Within r2SCAN meta-GGA, GeSi5N8 (#82) (biaxially strained by -2% in the (110) plane) (remark: doubtful) is found to have a hole conductivity effective mass (directional harmonic mean) of 1.319 m_0 and an elastic strain energy of 15.06 meV per atom.

Within DFT-LDA, SnPbZr2O6 (#25) is found to have an average volume per atom of 13.9 Å3/atom.

Within rev-vdW-DF2, Cr2OTeI2 (#25) is found to have a formation enthalpy of -0.53 eV per atom.

Within GGA-PBEsol, LuBiGa2O6 (#123) is found to have a polycrystalline shear modulus in the Voigt-Reuss-Hill approximation of 99.43 GPa, a modulus of elasticity (Hill average) of 255.3 GPa, a C11 of 335.9 GPa, a C12 of 130.9 GPa and a C13 of 125.5 GPa.

CoAgCu2 (#25) (under uniaxial strain of +1.6% in the [001] direction) was studied in GGA-PBEsol, where its lattice parameter along the a axis equals 2.549 Å, its b-axis length equals 4.210 Å, its length of lattice vector c equals 4.708 Å, its theoretical density equals 9.661 g/cc, its ⟨d_NN⟩ equals 2.526 Å and its shortest Co–neighbor distance in the first coordination shell equals 2.529 Å.

Within GGA-PBEsol, GeSi2N4 (Cc) (-2% biaxial strain in the (001) plane) (remark: doubtful) is found to have a hole conductivity effective mass (directional harmonic mean) of 1.283 m_0 and an elastic strain energy of 14.22 meV per atom.

Within GGA-PBE, MgOsO3 (#148) is found to have an electronic density of states near the Fermi level (within about 0.2 eV) of 0.450 states/eV per atom, a DOS spin polarization near E_F of 64.15 % and a largest on-site spin moment of 0.836 μB.

YGa2N3 (#8) (at 2.5 GPa) was studied in HSE06@PBE, where its computed smallest valence-to-conduction band gap at the same k-point equals 2.533 eV.

TiSiC2 (#156) was studied in GGA-PBEsol, where its theoretical density equals 3.586 g/cc, its ⟨d_NN⟩ equals 1.929 Å, its lattice parameter along the a axis equals 3.191 Å, its length of lattice vector c equals 10.50 Å and its mean distance between the titanium site and the 4 closest atoms equals 2.001 Å.

A sheet of MoSSe (-1% biaxial strain in its plane) was studied in Stillinger-Weber (force field) (remark: without LO-TO splitting), where its maximum zone-center phonon frequency (no LO-TO splitting) equals 490 1/cm.

WVS3Se (#156) (biaxially strained by +1.6% in the (0001) plane) was studied in PBE+D3(BJ), where its average volume per atom equals 18.1 Å3/atom.

Within PBE+D3(BJ), GaAlN2 (#156) (biaxially strained by -1.5% in the (0001) plane) is found to have a computed band gap of 2.46 eV.

Within GGA-PBEsol, LuAgNb4O12 (#2) is found to have a theoretical density of 4.525 g/cc, a ⟨d_NN⟩ of 1.873 Å, a lattice parameter along the a axis of 5.911 Å, a b-axis length of 7.400 Å, a length of lattice vector c of 7.603 Å and a mean distance between the niobium site and the 5 closest atoms of 1.948 Å.

WTeO6 (P4mm) was studied in PET-OMat-S (machine-learned potential) (remark: doubtful), where its bulk elastic modulus equals 199 GPa.

Within GGA-PBEsol, InAl2P2As (#156) is found to have a lattice parameter along the a axis of 4.015 Å, a length of lattice vector c of 9.820 Å, a theoretical density of 3.703 g/cc and a ⟨d_NN⟩ of 2.402 Å.

Within DFT-LDA, B2NP (#187) is found to have a bulk elastic modulus of 97 GPa.

OsIrGe (#129) was studied in GGA-PBEsol, where its electronic density of states near the Fermi level (within about 0.2 eV) equals 1.052 states/eV per atom.

Within GGA-PBE, VWO5 (#107) (at 6 GPa) is found to have a lattice parameter along the a axis of 5.103 Å, a length of lattice vector c of 8.693 Å, a theoretical density of 4.618 g/cc, a ⟨d_NN⟩ of 1.803 Å, a shortest V–neighbor distance in the first coordination shell of 1.768 Å and a first-shell V bond distance (max.) of 1.821 Å.

CdHg3Se2Te2 (#6) (biaxially strained by -1.2% in the (001) plane) was studied in GGA-PBEsol, where its average volume per atom equals 31.2 Å3/atom.

Sn3SiO8 (#71) (Imm2 ordering) was studied in MACE-MPA-0 (machine-learned potential), where its average volume per atom equals 11.4 Å3/atom.

Within SevenNet-0 (machine-learned potential), alpha-Li3N is found to have a lowest zone-centre optic mode frequency (negative when imaginary) of -133.6 1/cm.

Within GGA-PBEsol, AgBiO2 (#166) (remark: doubtful: the cell is unstable against strain in DFT) is found to have a C11 of 165.9 GPa, a C12 of 120.5 GPa, a C13 of 81.84 GPa, a C33 of 93.73 GPa and a C44 of -13.38 GPa.

Experimentally, Mo (Im-3m) has a volume of 15.58 Å³/atom (diffraction). Within optB88-vdW, Mo (Im-3m) is found to have an average volume per atom of 15.8 Å3/atom.

Pt4C (#221) (cell parameters taken from Ir4C) was studied in GGA-PBE, where its density of states at the Fermi level equals 0.982 states/eV per atom.

Within DFT-LDA, TiVO4 (#14) (biaxially strained by +1.5% in the (001) plane, cell otherwise fixed) is found to have a net magnetic moment μ of 0.16 Bohr magnetons per atom.

Within r2SCAN meta-GGA, CsPbBr3 (Pm-3m) (on the lattice of CsPbI3) is found to have a ⟨d_NN⟩ of 3.438 Å and a mean distance between the bromine site and the 2 closest atoms of 3.175 Å.

Within SevenNet-l3i5 (machine-learned potential), cubic perovskite GeTiO3 (remark: without LO-TO splitting) is found to have a maximum zone-center phonon frequency (no LO-TO splitting) of 556 1/cm.

Be10ZnCdO12 (P1) was studied in GGA-PBE, where its first-shell Be bond distance (max.) equals 1.827 Å.

MnZnO2 (P3m1) was studied in GGA-PBEsol, where its net magnetic moment μ equals 1.24 Bohr magnetons per atom.

Within GGA-PBE, Al4TiC4 (#164) (under uniaxial strain of +2% in the [1-100] direction) is found to have an average volume per atom of 11.4 Å3/atom.

La2NiAlO6 (C2/m) was studied in r2SCAN meta-GGA (remark: doubtful: it includes the strain energy of another functional's geometry), where its formation enthalpy equals -3.06 eV per atom.

Within GGA-PBE, Ni4GaAl3 (#123) is found to have an electronic density of states near the Fermi level (within about 0.2 eV) of 0.417 states/eV per atom.